DFT results

triclinic C18H16N2S4 (P-1, No. 2) by r2SCAN (remark: doubtful) => hole effective mass (harmonic mean over directions) 5.107 mₑ
monoclinic W2S3 (P2_1/m, No. 11), (001)-plane biaxial strain: +1%, cell clamped out of plane by GFN1-xTB (tight binding) => density of states N(E) averaged over approximately EF ± 0.2 eV 0.249 states/eV per atom, strain energy 2.228 meV per atom, direction-averaged in-plane stress σip (positive for tension) 2.159 GPa
rhombohedral TaTiCo3Cu (R3m, No. 160), uniaxially strained by +0.8% along [0001] by r²SCAN+SOC => average volume per atom 12.4 Å3/atom
rhombohedral TaNb2WC4 (R-3m, No. 166), 40% unlike-species pairs, R-3m ordering by r2SCAN => volumetric mass density 11.32 g/cc, average nearest-neighbor distance 2.213 Å
tetragonal SrPdSb3 (I4mm, No. 107) by HSE06 => lowest zone-center optical phonon frequency (negative if imaginary) 43.33 cm-1
orthorhombic Mn4Pt2LiCu (C222, No. 21) by BEEF-vdW => density of states N(E) averaged over approximately EF ± 0.2 eV 0.518 states/eV per atom, spin polarisation near the Fermi level 3.08 %, maximum spin magnetic moment on a single atom 3.585 Bohr magnetons
trigonal PbGeSO6 (P312, No. 149) by PBEsol => formation energy per atom -1.32 eV atom⁻¹
tetragonal SnHgZn2S4 (I-42m, No. 121), biaxial ε∥ = -3%, (001) plane by PET-MAD-S 1.6 (machine-learned potential) => average volume per atom 23.6 Å3/atom
orthorhombic Sc2Co2Al (Immm, No. 71) by LDA => average volume per atom 14.8 Å3/atom
cubic Hf2Zr6ON (Fm-3m, No. 225), uniaxially strained by +1% along [110] by TM => density of states N(E) averaged over approximately EF ± 0.2 eV 0.807 states/eV per atom
triclinic Ba2Cu2Cd2Te5 (P1, No. 1), pressure: 1 GPa by HSE06 => average electron effective mass 0.35 mₑ
CuBSSe (Cc), -0.8% biaxial strain in the (100) plane by r2SCAN => calculated minimum direct band gap 1.653 eV
rhombohedral AuRhO2 (R-3m, No. 166), +5.4% shear deformation between [1-100] and [0001] by HSE06 => calculated band gap 1.69 eV
dolomite CaMgC2O6 (R-3, No. 148), +1.6% strain along [11-20], no Poisson relaxation by r2SCAN (remark: without LO-TO splitting) => maximum zone-center phonon frequency (no LO-TO splitting) 1445 cm-1 [experiment: unstrained CaMgC2O6 (R-3): highest zone-centre phonon = 1441 cm⁻¹ (295 K, Raman)]
RbCoO2 (P63/mmc) by mBEEF (remark: doubtful) => average electron effective mass 1.60 mₑ
Sc2AsSb (P4/mmm) by r2SCAN => polycrystalline shear wave velocity 3.093 km s⁻¹, Debye temperature (elastic) 358.4 K